Simulation summary

PBEsol predicts that AlTi2C MAX phase (+1.5% (10-10) biaxial strain) has a V/N of 14.0 Å³/atom.
r2SCAN predicts that Ti3NbC2N2 (R-3m) (at 3 GPa) has a V/N of 10.0 Å³/atom.
r2SCAN predicts that WTaN2 (No. 44) has a V/N of 10.5 Å³/atom.
r2SCAN+rVV10 predicts that AlB2N3 (No. 8) (pressurized to 3 GPa) has a V/N of 8.8 Å³/atom.
rVV10 gives 2H-niobium diselenide (No. 194) a V/N of 23.1 Å³/atom. Experiment gives it a volume of 21.44 Å³/atom (diffraction).
HSE06 gives Ta5WMn4 (P4/mmm) (at 12 GPa) a V/N of 14.1 Å³/atom.
r2SCAN predicts that HgZnCdMgS4 (No. 25) has a V/N of 23.3 Å³/atom.
PBEsol predicts that Al3NiCuIrY3 (No. 190) has a V/N of 18.5 Å³/atom.
PET-OMat-S (machine-learned potential) gives Pt7MnSi2 (No. 139) a V/N of 15.6 Å³/atom.
PET-OMAD-S (machine-learned potential) gives AlCuZr (No. 74) (uniaxial strain ε = -3% along [010]) a V/N of 15.6 Å³/atom.
PET-OMat-S (machine-learned potential) gives Nb3TaY2Ge4 (No. 21) a V/N of 19.8 Å³/atom.
r2SCAN gives MoCrO6 (No. 123) a V/N of 12.7 Å³/atom.
rVV10 gives C4H10N4Te2 (P-1) (at 4 GPa) a V/N of 9.8 Å³/atom.
vdW-DF3-opt2 predicts that Sn2Ge3C (No. 8) has a V/N of 22.1 Å³/atom.
r2SCAN gives Zn8S5Se2Te (P3m1) a V/N of 21.4 Å³/atom.
MACE-MPA-0 (machine-learned potential) gives In3Rh (No. 62) a V/N of 21.3 Å³/atom.
r2SCAN+rVV10 predicts that ScInN2 (No. 156) has a V/N of 14.0 Å³/atom.
LAK predicts that Sr2TeSe2 (I4/mmm) (at 3 GPa) has a V/N of 29.9 Å³/atom.
MS2 gives Sr4CaS5 (I4/mmm) a V/N of 26.7 Å³/atom.
PET-OMat-S (machine-learned potential) predicts that Au3Ge (No. 139) has a V/N of 18.1 Å³/atom.
SevenNet-l3i5 (machine-learned potential) gives BiAg2SrF8 (No. 2) a V/N of 15.8 Å³/atom.
r2SCAN+D3(BJ) predicts that 1T-titanium diselenide (No. 164) (uniaxial strain ε = -0.75% along [1-100]) has a V/N of 21.7 Å³/atom. Measurements on unstrained TiSe2 (P-3m1) find a volume of 21.80 Å³/atom (diffraction).
PBEsol predicts that Ga2NiCo4Ag (No. 166) has a V/N of 11.8 Å³/atom.
r2SCAN+D3(BJ)-ATM predicts that RbCuAg2Se2 (C2/m) has a V/N of 28.8 Å³/atom.
PBEsol gives HfCu (No. 221) a V/N of 16.2 Å³/atom.
rev-vdW-DF2 predicts that PbP (No. 164) has a V/N of 24.3 Å³/atom.
PBEsol predicts that Al2AgCuS3Te (No. 6) has a V/N of 21.8 Å³/atom.
LDA gives chromium diphosphide (No. 187) a V/N of 13.7 Å³/atom.
PBEsol gives NiY5Se4 (No. 87) (+2.4% (001) biaxial strain) a V/N of 23.7 Å³/atom.
rVV10 gives C5H4N2O3S2 (No. 2) a V/N of 10.9 Å³/atom. As measured, it has a volume of 11.38 Å³/atom (293 K, diffraction).
PBEsol predicts that M'-LuTaO4 (P2/c) (-0.75% biaxial strain in the (010) plane) has a V/N of 11.7 Å³/atom. Measurements on unstrained LuTaO4 (P2/c) find a volume of 11.92 Å³/atom (diffraction).
optPBE-vdW predicts that W8NbTa2 (No. 12) (pressurized to 6 GPa) has a V/N of 16.4 Å³/atom.